DFT results

| Formula | Symmetry | Functional | Remark | Calculated E_gap [eV] | observed |
|---|---|---|---|---|---|
| HfPdAl2 | Cmcm, no. 63 | DFT-r2SCAN | - | 0.00 | - |
| AlSnO(BO3) | Pnma, no. 62 | DFT-HSE06 | - | 3.66 | band gap = 3.69 eV (powder, UV/Vis diffuse reflectance) |
| CrVO3 | P1 | DFT-HSE06 | - | 2.67 | - |
| Mg5SeS4 | I4/mmm, no. 139 | DFT-r2SCAN | - | 3.22 | - |
| Ca2MoO5 | C2 | GW (G0W0 from r2SCAN) | - | 5.24 | - |
| Sb3AsTe6 | P21/m, no. 11 | DFT-HSE06 | - | 0.36 | - |
| CoCrF5 | Immm | DFT-HSE06 | - | 4.93 | - |
| KLaS4 | P4/nbm, no. 125 | r2SCAN+rVV10 | - | 1.66 | - |
| MgSn2Te4 | C2/m, no. 12 | DFT-HSE06 | - | 0.25 | - |
| Cs2LiCrO4 | Cc, no. 9 | DFT-HSE06 | - | 2.47 | - |
| Co2NiSi | I-4m2, no. 119 | DFT-HSE06 | - | 0.00 | - |
| Li4Ra3P4 | Immm, no. 71 | DFT-HSE06 | - | 1.05 | - |
| Ta4MoS8 | P-3m1, no. 164 | DFT-HSE06 | - | 0.00 | - |
| Ag2GeTe3 | Imm2, no. 44 | DFT-HSE06 | - | 0.00 | Ag2GeTe3 (phase not stated): band gap = 0.25 eV (thermal gap, transport) |
| Ni2Rh6Pt | C2/m | DFT-HSE06 | - | 0.00 | - |
| Sm3FeGaS7 | P63 | DFT-r2SCAN | 4f levels left out | 0.73 | - |